PdMnAsCl [P3m1], at 4 GPa / PBEsol / net magnetization: 0.72 μB per atom
VCoN$_2$Cl$_2$ [P$\bar{6}$m2] / rev-vdW-DF2 / net magnetization: 0.56 μB per atom
MnSr$_2$O$_4$ [I4/mmm] / PBE+U / net magnetization: 0.00 μB per atom
MnCs$_2$Se$_2$ [Ibam], on the lattice of Cs2MnTe2 / LDA / net magnetization: 1.00 μB per atom
Co$_4$EuKP$_4$ [Cmmm] / PBE+U / net magnetization: 0.78 μB per atom
Na5NiSO2 [P4/mmm] / LDA / net magnetization: 0.11 μB per atom
Fe$_3$RbCs$_2$F$_9$ [R$\bar{3}$m] / r2SCAN / net magnetization: 0.27 μB per atom
Sr2Cu3O4Br2 [I4/mmm], +1% uniaxial strain along [001], other dimensions held / vdW-DF / net magnetization: 0.00 μB per atom
Ni$_2$Fe$_2$O [Cmmm] / PBE / net magnetization: 1.50 μB per atom
GaPtMn [P6$_3$/mmc] / PBE / net magnetization: 1.13 μB per atom; vs observed: saturation moment per atom = 1.1 μB (single crystal, 2 K, SQUID-VSM magnetometry)
CrAgF$_3$ [I4/mcm], spins ferromagnetic / LDA / net magnetization: 0.75 μB per atom
PdPt$_3$Co$_4$ [Pmmm], at 4 GPa / LDA / net magnetization: 1.04 μB per atom
TiZn2 [P63/mmc], -0.5% uniaxial strain along [11-20] / PBE / net magnetization: 0.41 μB per atom
MnBiSrO$_4$ [C2] / PBE+U / net magnetization: 0.57 μB per atom
Fe6Co6PtNi [P4mm] / LDA / net magnetization: 1.97 μB per atom
Ni$_9$Fe$_2$Mn [P$\bar{3}$m1], +0.75% uniaxial strain along [1-100] / PBEsol / net magnetization: 1.18 μB per atom
ReSnSe$_4$ [P2/m] / LDA / net magnetization: 0.07 μB per atom
MoCrC$_2$ [P4/mmm] / LAK / net magnetization: 0.52 μB per atom
Cr$_4$ZnPdO$_8$ [F$\bar{4}$3m] / PBE+U / net magnetization: 0.71 μB per atom
BiMn$_2$Cl [P3m1] / PBEsol+U / net magnetization: 0.00 μB per atom
Cu2V2O6Te [C2/m] / r2SCAN / net magnetization: 0.36 μB per atom
FeCa$_2$SbO$_6$ [P2$_1$/m] / r2SCAN+rVV10 (remark: not the ground state) / net magnetization: 0.50 μB per atom
ScFeO3 [P4mm] / PBE+U (remark: not the ground state) / net magnetization: 1.00 μB per atom
AlNiCoFe [P4mm] / PBEsol / net magnetization: 1.09 μB per atom